Calculated properties

Within DFT-r2SCAN, Na2HgF6 in Pnnm is found to have a magnitude of CQ(Hg) of 48.6 MHz and a highest zero-field quadrupole resonance frequency of the Hg nuclei of 28.0 MHz.
Within DFT-r2SCAN, amorphous Ti55Zr23Si17B5 (remark: a learned potential made the glass; the density missed its lab check) is found to have a tensile modulus of 99.569 GPa, a mean coordination by solid-angle shells of 11.857 and a mean bond length by solid-angle shells of 2.91 Å.
Within r2SCAN+U, triclinic Fe3Ba2O8 in P-1, no. 2 is found to have a spacing between the uppermost valence band and the next one of like spin of 0.13 eV.
Within r2SCAN + spin-orbit coupling, monoclinic HfMnNa2Te4 in P2/m, no. 10 is found to have a magnetocrystalline anisotropy energy per unit volume of 0.0016 MJ/m³ and an E_MCA of 0.0022 meV per magnetic atom.
Within DFT-HSE06, Ru_Si in non-crystalline silicon-nitrogen (42.9 at.% Si and 57.1 at.% N) (arithmetic mean over sites) (remark: this method missed its lab check in oxides; a learned potential made the glass; only 2 of 6 sites gave a value) is found to have an unrelaxed charge transition level from E_VBM, +1 → +2 in the +1 geometry of -0.36 eV and an energy separation from the vertical +1 → +2 level up to the conduction band edge of 4.37 eV.
Within HSE06 + spin-orbit coupling, mobile electrons in tetragonal Cu2La2O2SeS in P4mm, no. 99 is found to have a Seebeck coefficient S at T = 300 K and doping concentration 1e+18 cm⁻³ of -472 μV/K, a Seebeck coefficient S at T = 300 K and doping concentration 1e+19 cm⁻³ of -280 μV/K, a Seebeck coefficient S at T = 300 K and doping concentration 1e+20 cm⁻³ of -120 μV/K and a Seebeck coefficient S at T = 300 K and doping concentration 1e+21 cm⁻³ of -34 μV/K.
rhombohedral Fe6V7 in R-3m, no. 166 was studied in r2SCAN + spin-orbit coupling, where its orbital moment per Fe atom (M ∥ c) equals 0.042 Bohr magnetons and its orbital contribution to the Fe magnetic moment with spins oriented along the a axis equals 0.036 Bohr magnetons.
When Rb2Cu2TiS4 (P42/mcm) is measured, the optical gap is 2.19 eV (at an unstated temperature, from optical measurements). Within G0W0 from HSE06, Rb2Cu2TiS4 in P42/mcm (on the r2SCAN structure) is found to have a calculated band gap of 3.15 eV.
monoclinic ZnAu2Ag6 in C2/m, no. 12 was studied in DFT-r2SCAN, where its gold electric field gradient (Vzz) equals -4.52 ×10²¹ V/m², its electric field gradient asymmetry η at the gold nucleus equals 0.66, its magnitude of CQ(Au) equals 59.8 MHz and its highest zero-field quadrupole resonance frequency of the Au nuclei equals 32.0 MHz.
rhombohedral CsHf2P3O12 in R-3c, no. 167 was studied in DFT-r2SCAN, where its electron–LO-phonon coupling constant αe equals 4.97 and its conduction-band polaron binding energy equals 362 meV.
Within DFT-r2SCAN, orthorhombic Pt2Rh3Co3 in Pmmm, no. 47 is found to have a platinum electric field gradient (Vzz) of -1.93 ×10²¹ V/m² and an electric field gradient asymmetry η at the platinum nucleus of 0.45.
Within G0W0 from r2SCAN, CsCu2I3 in Cmcm (on the r2SCAN+rVV10 structure) is found to have a calculated band gap of 3.79 eV.
tetragonal Ti2Na2As2O in I4/mmm, no. 139 was studied in r2SCAN0, where its ΔHf equals -1.50 eV/atom.
Within r2SCAN+rVV10 with HSE06 band edges, monolayer BiOBr on Hf(0001) (remark: this method failed a lab check: a barrier's change between two contacts, against spectra) is found to have a Schottky barrier height for electrons of -0.784 eV.
Within r2SCAN + spin-orbit coupling, monoclinic ZnBa2SbN in P2_1/m, no. 11 (remark: The undoped crystal's own electrons and holes change the coefficient by 10 μV/K or more up to 10¹⁸ per cm³ at 600 K and up to 10¹⁹ at 900 K, and the second set's often at heavier doping and lower temperature too. Those values hang on the gap, and on giving electrons and holes the same relaxation time. r2SCAN usually makes a gap too narrow. HSE06 gives these bands a gap of 0.96 eV) is found to have an undoped Seebeck coefficient along the third-best conducting direction at 300 K of -141 μV/K.
The 197Au Mössbauer spectrum of Tl2AuAsSe4 in C2 was studied in r2SCAN+rVV10, where its Mössbauer quadrupole splitting of gold equals -3.67 mm/s, its gold electric field gradient (Vzz) equals -34.5 ×10²¹ V/m² and its electric field gradient asymmetry η at the gold nucleus equals 0.12.
Nb_Ti in triclinic Ti3HfO8 in P-1, no. 2 (2i, frac. coords. 0.24 0.79 0.03, growth conditions minimizing the defect's E_form) was studied in r2SCAN with HSE06 band edges (remark: further charges may be stable), where its defect formation energy at mid-gap equals -1.45 eV.
Within HSE06 + spin-orbit coupling, hole transport in orthorhombic Li3NaSi6 in Pnma, no. 62 is found to have a Seebeck coefficient S at T = 300 K and doping concentration 1e+21 cm⁻³ of 19 μV/K.
tavorite-type FeSO4F in C2/c, no. 15 (for T = 600 K) was studied in r2SCAN+U, where its frequency at 50% cumulative lattice thermal conductivity for 100 nm grains equals 84 cm^-1 and its frequency at 90% cumulative lattice thermal conductivity for 100 nm grains equals 338 cm^-1.
Within DFT-r2SCAN, monoclinic Au2RhBa8Sb in P2/m, no. 10 is found to have an electric field gradient asymmetry η at the rhodium nucleus of 0.03, a gold electric field gradient (Vzz) of 7.11 ×10²¹ V/m², an electric field gradient asymmetry η at the gold nucleus of 0.88, a magnitude of CQ(Au) of 94.0 MHz and a highest zero-field quadrupole resonance frequency of the Au nuclei of 52.8 MHz.
the sulvanite-type Cu3TaTe4 (110)/cubic CsCl (110) interface was studied in r2SCAN+rVV10, where its work of separation equals 0.35 J/m^2.
Within r2SCAN+rVV10, rhombohedral Cd2TeS in R3m, no. 160 is found to have a √⟨u_c²⟩ of Cd at 298 K of 0.157 Å, an rms thermal displacement of Cd atoms normal to the c axis at 298 K of 0.156 Å, a √⟨u_c²⟩ of Te at 298 K of 0.138 Å, an rms thermal displacement of Te atoms normal to the c axis at 298 K of 0.152 Å, a √⟨u_c²⟩ of S at 298 K of 0.140 Å and an rms thermal displacement of S atoms normal to the c axis at 298 K of 0.123 Å.
Within r2SCAN with HSE06 band edges, W_Nb in tetragonal NbYO4 in I4_1/a, no. 88 is found to have a (+1/0) CTL above the VBM of 4.19 eV, a donor ionization energy (+1/0) of 1.26 eV, an acceptor ionization energy (0/-1) of 5.06 eV and a (0/-1) CTL below the CBM of 0.39 eV.
N_i in orthorhombic Al3GaN4 in Pmn2_1, no. 31 was studied in r2SCAN with HSE06 band edges (remark: further charges may be stable), where its number of unpaired electrons in the +3 charge state equals 0.00.